Computed values

With MACE-MPA-0 (machine-learned potential), we obtain for monoclinic ordered Zr₀.₄Ti₀.₆N (C2/m) (remark: without LO-TO splitting) a highest optical phonon frequency at Γ of 547 1/cm.
With GFN1-xTB (tight binding), we obtain for Ge7C (P3m1) (remark: without LO-TO splitting) a highest optical phonon frequency at Γ of 522 1/cm.
With PET-MAD-S 1.6 (machine-learned potential), we obtain for half-Heusler MgCuSb (F4̄3m) (+0.75% biaxial strain in the (001) plane) (remark: without LO-TO splitting) a highest optical phonon frequency at Γ of 214 1/cm.
With DFT-PBE, we obtain for cubic palladium diarsenide (Pa3̄) (remark: without LO-TO splitting) a highest optical phonon frequency at Γ of 249 1/cm.
With MACE-MPA-0 (machine-learned potential), we obtain for L12 NbRu₃ (Pm3̄m) (at 7.5 GPa) (remark: without LO-TO splitting) a highest optical phonon frequency at Γ of 180 1/cm.
With DFT-PBEsol, we obtain for NaYbTe2 (R-3m) (remark: without LO-TO splitting) a highest optical phonon frequency at Γ of 160 1/cm.
With WC, we obtain for orthorhombic ordered Ge₀.₅Sn₀.₅O₂ (Cmmm) (remark: without LO-TO splitting) a highest optical phonon frequency at Γ of 760 1/cm.
Calculations on orthorhombic TiW (Cmmm) (+2.4% uniaxial strain along [001]) with PET-MAD-S 1.6 (machine-learned potential) (remark: without LO-TO splitting) yield a highest optical phonon frequency at Γ of 217 1/cm.
Calculations on VPd3 (Pm-3m) with SCAN (remark: without LO-TO splitting) yield a highest optical phonon frequency at Γ of 214 1/cm.
With PET-OMat-S (machine-learned potential), we obtain for tetragonal WIrAl₃ (I4mm) (remark: without LO-TO splitting) a highest optical phonon frequency at Γ of 374 1/cm.
Calculations on RbYS2 (R-3m) with DFT-PBEsol (remark: without LO-TO splitting) yield a highest optical phonon frequency at Γ of 269 1/cm.
Calculations on hexagonal In₂GaAlO₆ (P6̄m2) with MACE-MPA-0 (machine-learned potential) (remark: without LO-TO splitting) yield a highest optical phonon frequency at Γ of 685 1/cm.
With SevenNet-0 (machine-learned potential), we obtain for AuGaSn2O6 (R3) (remark: without LO-TO splitting) a highest optical phonon frequency at Γ of 592 1/cm.
With SevenNet-l3i5 (machine-learned potential), we obtain for Pd2Ni2SiGe3 (Pm) (remark: without LO-TO splitting) a highest optical phonon frequency at Γ of 349 1/cm.
Calculations on monoclinic MgZn₂Te₃ (Cm) (+3% uniaxial strain along [100], other dimensions held) with DFT-PBEsol (remark: without LO-TO splitting) yield a highest optical phonon frequency at Γ of 273 1/cm.
In experiments on CsI (Pm-3m), the highest zone-centre phonon is 63.7 cm⁻¹ (give or take 1.7). With DFT-PBEsol, we obtain for CsI (Fm-3m) (remark: without LO-TO splitting) a highest optical phonon frequency at Γ of 62 1/cm.
In the lab, VO2 (low-temperature phase, P21/c) at ambient pressure shows a highest zone-centre phonon of 710 cm⁻¹ (infrared-active, E perpendicular to a_m, infrared spectroscopy). With DFT-PBEsol, we obtain for VO2 (Fm-3m) (at 6 GPa) (remark: without LO-TO splitting) a highest optical phonon frequency at Γ of 583 1/cm.
As measured, CdGa2S4 (I-4) has a highest zone-centre phonon of 367 cm⁻¹ (infrared reflectivity). With DFT-PBE, we obtain for defect chalcopyrite cadmium thiogallate (remark: without LO-TO splitting) a highest optical phonon frequency at Γ of 341 1/cm.
With PET-OMat-S (machine-learned potential), we obtain for hexagonal TaWCN (P6̄) (remark: without LO-TO splitting) a highest optical phonon frequency at Γ of 797 1/cm.
Calculations on In2GaAlSb4 (P3m1) (+2.4% biaxial strain in the (0001) plane) with DFT-PBEsol (remark: without LO-TO splitting) yield a highest optical phonon frequency at Γ of 297 1/cm.
With r2SCAN+D3(BJ)-ATM, we obtain for tetragonal InGaAl₂N₄ (I4̄) (+2.4% uniaxial strain along [100], other dimensions held) (remark: without LO-TO splitting) a highest optical phonon frequency at Γ of 702 1/cm.
Calculations on cubic TiPtSi (F4̄3m) with DFT-PBE (remark: without LO-TO splitting) yield a highest optical phonon frequency at Γ of 282 1/cm.
Experimentally, SiC (3-layer polytype, F-43m) has a highest zone-centre phonon of 795 cm⁻¹ (Raman). Calculations on orthorhombic silicon carbide (Pmma) with GFN1-xTB (tight binding) (remark: doubtful: it relaxed to a cell whose proportions differ from the given one's by over 8%; without LO-TO splitting) yield a highest optical phonon frequency at Γ of 1038 1/cm.
With MACE-MPA-0 (machine-learned potential), we obtain for rhombohedral InGa₂AlS₆ (R3) (remark: without LO-TO splitting) a highest optical phonon frequency at Γ of 333 1/cm.
Calculations on rhombohedral InBGaAl₂P₅ (R3m) with DFT-PBEsol (remark: without LO-TO splitting) yield a highest optical phonon frequency at Γ of 705 1/cm.
With SevenNet-0 (machine-learned potential), we obtain for trigonal ScCu₂AlO₄ (P312) (remark: without LO-TO splitting) a highest optical phonon frequency at Γ of 717 1/cm.
As measured, ZrO2 (P42/nmc) has a highest zone-centre phonon of 648 cm⁻¹ (tetragonal, powder, Raman spectroscopy). With CHGNet 0.3.0 (machine-learned potential), we obtain for t-zirconia (remark: without LO-TO splitting) a highest optical phonon frequency at Γ of 581 1/cm.
Calculations on SrCaHf2O6 (Cmmm) with r2SCAN+D3(BJ)-ATM (remark: without LO-TO splitting) yield a highest optical phonon frequency at Γ of 798 1/cm.
Calculations on tetragonal MoCrN (P4/nmm) with MACE-MPA-0 (machine-learned potential) (remark: without LO-TO splitting) yield a highest optical phonon frequency at Γ of 517 1/cm.
Calculations on ScInN2 (P4/mmm) (+2% uniaxial strain along [001]) with DFT-PBE (remark: without LO-TO splitting) yield a highest optical phonon frequency at Γ of 472 1/cm.
Calculations on orthorhombic GeSb₂Se₂Te₂ (Imm2) with PET-OMat-S (machine-learned potential) (remark: without LO-TO splitting) yield a highest optical phonon frequency at Γ of 196 1/cm.
Calculations on an isolated sheet of boron nitride (+1.2% uniaxial strain along a shortest lattice vector) with non-SCC DFTB+LJ (tight binding) (remark: without LO-TO splitting) yield a highest optical phonon frequency at Γ of 1406 1/cm.